Calculated properties

compound  space group  system  theory  remark  result  lab value
calcium oxide CaO2  Cmcm  keeping the SrO2 lattice  MGGAC  -  calculated band gap 3.13 eV  -
zinc telluride ZnTe  P6_422  -  LAK  -  volume 27.5 Å³/atom  ZnTe (F-43m): volume 28.22 Å³/atom (diffraction)
Ba3Lu2O7  I4/mmm  at 3 GPa  hybrid DFT (HSE06)  -  calculated band gap 0.00 eV  -
intermetallic ScTi2Zn6  P6/mmm  -  PET-OMat-S (machine-learned potential)  without LO-TO splitting  highest zone-center phonon frequency 249 cm-1  -
KBaSF  P4/nmm  -  HLE16  -  calculated smallest direct gap 4.150 eV  -
magnesium scandium aluminum oxide Mg2ScAl3O8  R-3m  -  PET-MAD-S 1.6 (machine-learned potential)  -  volume 10.0 Å³/atom  -
strontium zinc indium silicide SrZn2InSi  I4mm  -  PET-OMat-S (machine-learned potential)  -  formation energy -0.28 eV/atom  -
intermetallic Y3Al  Pm-3m  -  hybrid DFT (HSE06)  doubtful: it includes the strain energy of another functional's geometry  formation energy -0.19 eV/atom  -